TeCl4 (C2/c): theory against experiment

Cohesive energy
- lab: 2.11 eV per atom (heats of formation)
- calculated, r2SCAN: 2.21 eV/atom
- calculated, r²SCAN+rVV10: 2.35 eV/atom
- calculated, diffusion Monte Carlo, on the r²SCAN+rVV10 structure: 2.16 eV/atom

Volume
- lab: 29.59 Å³/atom (173 K, diffraction)
- lab: 30.23 Å³/atom (diffraction)
- calculated, optB86b-vdW: 29.34 Å³/atom
- calculated, r2SCAN: 31.96 Å³/atom
- calculated, r²SCAN0: 32.27 Å³/atom
- calculated, revPBE+D3: 29.57 Å³/atom
- calculated, r²SCAN+rVV10: 29.16 Å³/atom
- calculated, SCAN: 30.92 Å³/atom
- calculated, optB88-vdW: 29.4 Å³/atom
- calculated, PET-OMATPES (a learned potential that was trained on r²SCAN), at its own relaxed structure and not DFT's: 31.66 Å³/atom
- calculated, rev-vdW-DF2: 29.57 Å³/atom
- calculated, PBEsol: 33.25 Å³/atom
- calculated, LDA: 26.85 Å³/atom
- calculated, vdW-DF2: 31.69 Å³/atom
- calculated, vdW-DF-cx: 30.93 Å³/atom
- calculated, vdW-DF3-opt2: 28.81 Å³/atom

Formation energy
- lab: -326.4 kJ/mol, or -0.6766 eV/atom (formation enthalpy, 298 K)
- lab: -77.2 kcal/mol, or -0.67 eV/atom (formation enthalpy, 298 K)
- lab: -78 kcal/mol, or -0.676 eV/atom (formation enthalpy, 298 K)
- lab: -312.84 kJ/mol, or -0.64847 eV/atom (formation enthalpy, 298.15 K, heat of solution)
- calculated, LDA: -0.796 eV/atom
- calculated, r2SCAN: -0.737 eV/atom
- calculated, r²SCAN+rVV10, corrected for spin-orbit coupling: -0.793 eV/atom
- calculated, vdW-DF2: -0.779 eV/atom
- calculated, r²SCAN, corrected for spin-orbit coupling: -0.727 eV/atom
- calculated, rev-vdW-DF2: -0.755 eV/atom
- calculated, r²SCAN0: -0.682 eV/atom
- calculated, PBEsol: -0.677 eV/atom
- calculated, r²SCAN+D4: -0.784 eV/atom
- calculated, HSEsol: -0.648 eV/atom
- calculated, HSE06+D3: -0.712 eV/atom
- calculated, revPBE+D3: -0.736 eV/atom
- calculated, r²SCAN+rVV10: -0.803 eV/atom
- calculated, BEEF-vdW, with its ensemble's spread: -0.756 eV/atom